DFT results

Crystal & Symmetry & System & Theory & Remark & Result & expt. \\
\hline
Ba2SrV2O8 & R-3m, no. 166 & - & AM05 & - & calculated band gap 3.88 eV & - \\
Fe2CoPt2Ni & P4mm, no. 99 & - & DFT-PBEsol & - & energy of formation -0.08 eV/atom & - \\
InGa5BN7 & R3m, no. 160 & - & DFT-PBEsol & without LO-TO splitting & top optical phonon 1112 cm-1 & - \\
InGaAl4N3P3 & Cm & -3% uniaxial strain along [100] & DFT-HSE06 & - & calculated smallest direct gap 1.429 eV; energy relative to the unstrained cell 7.638 meV/atom; uniaxial stress, positive in tension -5.104 GPa & - \\
BeCd2ZnS4 & R3m, no. 160 & +2.4% [11-20] uniaxial strain & LAK & - & calculated smallest direct gap 2.390 eV & - \\
Ti2N2O & I4/mmm, no. 139 & cell parameters taken from Zr2N2O & DFT-PBEsol & doubtful & mean electronic relative permittivity 9.623; long-wavelength refractive index (mean over directions) 3.102 & - \\
TaPt2 & Cmcm, no. 63 & - & SOGGA & - & volume 15.7 Å³/atom & volume = 15.90 Å³/atom (diffraction) \\
ordered K0.5Li0.5CuBr2 & I222, no. 23 & - & evGW0@r2SCAN & - & calculated band gap 3.99 eV & - \\
ordered Ta0.5Nb1.5Au3 & Amm2, no. 38 & - & PET-OMAD-S (machine-learned potential) & - & bulk modulus 177 GPa & - \\
Ti2ZnSn & I4/mmm, no. 139 & - & DFT-r2SCAN & - & volume 17.0 Å³/atom & - \\
hexagonal cadmium(II) selenide & - & under biaxial strain of -1% in the (10-10) plane & r2SCAN0 & - & calculated smallest direct gap 2.491 eV & unstrained CdSe (wurtzite, P63mc): band gap = 1.73 eV \\
Hf2TiN2 & R-3m & on the lattice of Hf2ZrN2 & DFT-PBEsol & - & resistivity times mean free path, ρλ (along c) 20.46 10⁻¹⁶ Ω m² & - \\